DFT results

Crystal	Symmetry	System	Functional	Remark	Calculated bandgap energy [eV]	measured
Sr2Ag4Si3	I-4m2	-	LDA	-	0.0	-
Rh5Pt3	I-4m2	on the lattice of Co5Pt3	optPBE-vdW	-	0.0	-
tetrapotassium cadmium hexachloride (K4CdCl6)	R-3c	-1.5% biaxial strain in the (0001) plane	HSE	-	5.4	-
Fe3Pt	Pm-3n	spins up-up-down	LDA	-	0.0	-
Ga2B3N5	Cm	-	HSE	-	4.2	-
MgHg3Se4	Fmm2	-	GW (G₀W₀@HSE06)	-	0.7	-
YGaSnSi	P4/mmm	-	r2SCAN+SOC	-	0.0	-
C40 chromium disilicide	P6222	-	r2SCAN50	-	4.0	band gap = 0.35 eV (C40 hexagonal, indirect)
ZnHfO3	I4/mcm	-	HSE	-	2.2	-
Pd3Se4	Fd-3m	on the lattice of Mn3Se4	PBEsol+DMFT	-	0.0	-
C3H3IN2O3	P21/m	at 3 GPa	HSE06+D3(BJ)	-	3.5	-
Cs2RuCl5Br	I4mm	+1.5% uniaxial strain along [100]	MS-PBEl	-	0.0	-
Mg4Nb2S9	P63/m	-	r2SCANh	-	2.5	-
SrTa7O9	P4/mmm	-	HSE	-	0.0	-
LaAlCl6	C2	-	GGA-PBEsol	-	4.2	-
BiAs2GaSe2Te4	Pm	-	HSE	-	0.3	-
BaCu2Se2	Pnma	+3% biaxial strain in the (001) plane	HSE	-	1.7	BaCu2Se2 (Pnma): optical gap = 1.8 eV (roughly, at room temperature, by optical transmission and diffuse reflectance, on a polycrystal)
Mn5Ge	R32	-	HSE	not the ground state	0.0	-
SiS2	C2/m	-	HSE06+D3(BJ)	-	1.9	-
C6H4N2Se	P21/c	-	HSE06+D3(BJ)	-	4.4	-
Zn7HgSe7Te	P3m1	+1% uniaxial strain along [0001]	PBE0	-	1.7	-
In2SnGeGa2Se6	Amm2	+1.5% biaxial strain in the (001) plane	r²SCAN	-	0.0	-
Nb2SnVS8	Pmm2	-	r2SCAN+D3(BJ)	-	0.0	-
Pb2ZnHgTe4	P2/m	at 3 GPa	GGA-PBEsol	-	0.0	-